Computed values

CuGaO2 (R3m) by DFT-PBEsol (remark: without LO-TO splitting) => highest Γ-point phonon frequency 552 cm^-1; vs experiment: CuGaO2 (rhombohedral delafossite, R-3m): highest zone-centre phonon = 729 cm⁻¹ (Raman spectroscopy)
B20 CoGe by DFT (LDA) (remark: without LO-TO splitting) => highest Γ-point phonon frequency 304 cm^-1
Co2PtPd2Ni3 (Pmm2) by EAM (force field) (remark: without LO-TO splitting) => highest Γ-point phonon frequency 270 cm^-1
1T-SnSSe, -1.5% biaxial strain in the (0001) plane by PBE+D3(BJ) (remark: without LO-TO splitting) => highest Γ-point phonon frequency 317 cm^-1